At the HSEsol level, CuGaTeS (space group Cc) shows a volume of 22.1 Å^3/atom.
According to r²SCAN+rVV10, monoclinic manganese niobium sulfide (Mn2NbS6) (space group C2/m) has a volume of 18.8 Å^3/atom.
According to r2SCAN, Au5Sn2 (space group C2/c) has a volume of 20.7 Å^3/atom.
According to HSEsol, hexagonal LaMgGa intermetallic (space group P-62m) has a volume of 25.0 Å^3/atom. Measurements on it find a volume of 25.56 Å³/atom (diffraction).
At the r2SCAN level, rhombohedral PdCu6 intermetallic (space group R-3m) shows a volume of 12.0 Å^3/atom.
According to r2SCAN, orthorhombic YCuSn2 intermetallic (space group Cmcm) has a volume of 22.8 Å^3/atom.
At the r²SCAN+rVV10 level, MoSbOF9 (space group P21/c) shows a volume of 14.1 Å^3/atom. In experiments on it, the volume is 15.52 Å³/atom (diffraction).
According to r2SCAN, rhombohedral Ti3Ni4 intermetallic (space group R-3) has a volume of 12.8 Å^3/atom. Measurements on it find a volume of 13.23 Å³/atom (diffraction).
At the r2SCAN level, monticellite (CaMgSiO4) shows a volume of 12.1 Å^3/atom. Measurements on it find a volume of 12.20 Å³/atom (diffraction).
According to r²SCAN+rVV10, PdAs2 (space group Pa-3) has a volume of 18.1 Å^3/atom. In the lab, it shows a volume of 17.81 Å³/atom (diffraction).
According to r²SCANh, LuBi7Ge6O24 (space group R3) has a volume of 15.1 Å^3/atom.
According to r2SCAN, tetragonal barium tantalum oxide (Ba2TaO4) (space group I4/mmm) (nonmagnetic calculation) has a volume of 16.0 Å^3/atom.